According to PET-OMAD-S (machine-learned potential), Mg3ZrTi2N6 in C2/m has a volume per atom of 10.2 A^3/atom.

According to GFN1-xTB (tight binding), rocksalt GaN in Fm3̄m (under biaxial strain of -1% in the (111) plane) has a volume per atom of 10.8 A^3/atom. Experimentally, unstrained GaN (P63mc) has a volume of 11.52 Å³/atom (diffraction).

At the optB86b-vdW level, fcc Ag shows an electronic DOS in a window of about ±0.4 eV centered on the Fermi energy of 0.266 states/eV per atom, an unscreened plasma energy averaged over polarisation directions of 9.155 eV and a direction-averaged ρλ of 8.453 10⁻¹⁶ Ω m². When it is measured, the plasma energy is 9.2 eV (Drude plasma energy).

At the DFT-HSE06 level, β-Nb₂N (remark: without LO-TO splitting) shows a highest phonon wavenumber at q = 0 (without LO–TO splitting) of 602 1/cm.

At the r2SCAN+D3(BJ) level, Hf₂TiSe₆ in R3̄ (under biaxial strain of -1.5% in the (0001) plane) (remark: doubtful: the gap is so narrow that the bands may be crossed or inverted) shows a computed energy band gap of 0.11 eV.

According to DFT-PBEsol, InGa₂Al₃Sb₆ in P3m1 (under biaxial strain of +2% in the (112̄0) plane) has an energy relative to the unstrained structure of 6.862 meV atom⁻¹ and an average in-plane normal stress (+ tensile, − compressive) of 1.863 GPa.

At the DFT-PBEsol level, GdTeSe2O in P4/nmm (+3.6% shear strain between [100] and [001]) shows a magnetic moment per atom of 1.40 μB per atom.

At the PET-MAD-S 1.6 (machine-learned potential) level, In2Al2PAs3 in P3m1 shows a wavenumber of the lowest-lying optical phonon at the Brillouin zone centre (negative if imaginary) of 43.45 1/cm.

At the DFT-r2SCAN level, TiW₂ in P3̄m1 shows an electronic DOS in a window of about ±0.2 eV centered on the Fermi energy of 0.999 states/eV per atom, a mean Fermi velocity ⟨vF⟩ of 3.705 10⁵ m/s, an unscreened plasma energy averaged over polarisation directions of 5.833 eV, a Drude plasma frequency for light polarized in the basal plane of 5.906 eV, a free-carrier plasma energy in the c direction of 5.686 eV and a direction-averaged ρλ of 7.084 10⁻¹⁶ Ω m².

According to GW (G0W0 from r2SCAN), Cs2Cd2SSe2 in C2/m (-1% biaxial strain in the (100) plane) has a computed minimum direct band gap of 2.683 eV.

At the AM05 level, Au₂AgSn₂ in P3̄m1 (cell parameters taken from Pd₂AgSn₂) (remark: doubtful) shows an electronic DOS in a window of about ±0.2 eV centered on the Fermi energy of 0.334 states/eV per atom.

According to DFT-PBEsol, Ba₂Ir₂RhAuB₄ in C222 has an electronic DOS in a window of about ±0.2 eV centered on the Fermi energy of 0.349 states/eV per atom.